Simulation summary

We ran r2SCAN+rVV10 on Ag25Bi3O18 (P-3) and found that its ΔEf is -0.37 eV/atom.
We ran r2SCAN+U on CrCuO6Sb (P42nm) and found that its density is 6.01 g cm⁻³ and its energy relative to competing phases is 55 meV atom⁻¹.
When Sb2Tc (Pnnm) is calculated with r2SCAN, the V/N is 22.4 A^3/atom.
When MoSTe (P-3m1) is calculated with HSE06, the calculated Eg (direct) is 1.76 eV.
We ran an optimally tuned hybrid (PBE-based) on O4SrTb2 (Pnma) (remark: 4f levels left out) and found that its calculated band gap indirectness (E_dir − Eg) from the optimally tuned hybrid is 0.00 eV, its optimally tuned αSR is 26.3 % and its position variance ⟨r²⟩ − ⟨r⟩² of the tuning Wannier function is 1.30 Å².
When N4Sc2Zr3 (C2/m) is calculated with isotropic Eliashberg theory in r2SCAN, the isotropic Eliashberg Tc is 2.5 K.
When BaCa2O5Rh (Immm) is calculated with r2SCAN, the bulk modulus B is 131 GPa.
We ran r2SCAN on GeSCl2 (Pnna) and found that its ΔEf is -0.83 eV/atom.
When NbRe2Ti (Fm-3m) is calculated with r2SCAN, the V/N is 15.6 A^3/atom.
We ran rev-vdW-DF2 on elemental chlorine (Cmce) and found that its V/N is 25.8 A^3/atom. Measurements on it find a volume of 28.86 Å³/atom (113 K, diffraction).
We ran r2SCAN+rVV10 on CdBe2Se3 (Fdd2) and found that its ΔEf is -0.82 eV/atom.
We ran PBEsol on NZr2 (P42/mnm) and found that its electron-phonon resistivity at 300 K along the direction of highest conductivity is 14.03 uOhm cm, its resistivity anisotropy ρ_max/ρ_min is 2.28, its phonon contribution to the electrical resistivity at 77 K (Ziman formula) is 2.25 uOhm cm, its phonon-limited temperature coefficient of resistivity α (300 K) is 0.420 % per K, its Drude relaxation time at 300 K is 13.4 fs and its DFT-PBEsol intraband plasma frequency is 4.04 eV.
We ran r2SCAN on Ge3La2Ni4Zn (P4mm) and found that its ΔEf is -0.59 eV/atom.
When Ac2Hg5 (Cmcm) is calculated with r2SCAN, the ΔEf is -0.50 eV/atom.
We ran r2SCAN on PtY3 (Pnma) and found that its magnetization M is 0.14 μB/atom.
When HfO6V2 (C2/m) is calculated with r2SCAN+U, the Debye average elastic wave velocity (vm) is 2.89 km/s, the highest acoustic velocity v_max over all propagation directions is 7.38 km/s, the speed of the slowest acoustic mode in its slowest direction is 1.77 km/s, the acoustic impedance Z (polycrystal) is 25.9 MRayl and the minimum lattice thermal conductivity at 300 K (Cahill model) is 0.94 W m⁻¹ K⁻¹.